Formula & Space group & Case & experiment & Theory & Remark & Result \\
\hline
CrCo2B4 & Immm & - & - & hybrid DFT (HSE06) & - & formation energy per atom -0.10 eV/atom \\
MnFeSe2 & P-4m2 & uniaxial ε_[001] = +3%, ε_⊥ = 0 & - & DFT (LDA) & - & magnetization M 0.81 μB per atom \\
Co3PtNi2 & P3m1 & - & - & DFT-PBEsol & - & formation energy per atom 0.05 eV/atom \\
MnNbSe3 & P21/m & - & - & rVV10 & - & density 5.977 g cm⁻³; mean NN distance 2.535 Å; a-axis length 7.011 Å; lattice constant b 3.463 Å; c 9.388 Å; lattice angle β of the conventional cell 110.3 ° \\
As4Se2S3 & C2/c & -2.4% uniaxial strain along [100] & - & revPBE0 & - & photon energy at which the absorption coefficient reaches 10 μm⁻¹ 2.799 eV; R(589 nm) 27.17 %; refractive index at 589 nm 3.178; refractive index at 193 nm 2.259; optical extinction coefficient at a wavelength of 193 nm 1.804 \\
PbSnS2 & Amm2 & +0.5% biaxial strain in the (001) plane & unstrained PbSnS2 (Pnma): optical gap = 1.05 eV & hybrid DFT (HSE06) & - & calculated band gap E_g 1.15 eV \\
Sr3NiO4 & Pm-3m & on the lattice of Sr3PbO4 & - & AM05+U & doubtful & m_e* 1.83 m_e \\
PbTiAs2O8 & C2/m & with the lattice vectors of BaTiAs2O8 & - & DD-PBE0 & - & calculated min. direct gap 4.846 eV; median optical transition energy 9.207 eV \\
ordered In0.6Al0.4P & R3m & - & - & optPBE-vdW & - & orientationally averaged effective hole mass (harmonic average) 0.245 m_e \\
In2WO6 & I-42m & - & - & MACE-MPA-0 (machine-learned potential) & - & K_0 129 GPa \\
MnGe2 & C2/m & - & - & DFT-PBEsol & - & magnetization M 0.07 μB per atom \\
GdAu2Si2 & P4/nmm & - & GdAu2Si2 (I4/mmm): volume = 18.30 Å³/atom (diffraction) & DFT (r2SCAN) & - & volume per atom 18.8 Å3/atom \\